aluminium oxide hydroxide (Pmn2$_1$) by DFT (r2SCAN) => shear modulus 147 GPa, Young's modulus 344 GPa [observed: shear modulus = 145.2 GPa (single crystal, Brillouin scattering)]
LiTCB (P-43m) by DFT (r2SCAN) => net moment 0.0 μB per atom
Li2BeSiO4 (C2221) by DFT (r2SCAN) => lattice thermal conductivity in its best direction at 300 K by the Boltzmann equation in r2SCAN 19.15 W/(m K)
Sc$_4$Se$_3$S$_2$ (C2/m) by DFT (r2SCAN) => resistivity at 300 K 52 μΩ cm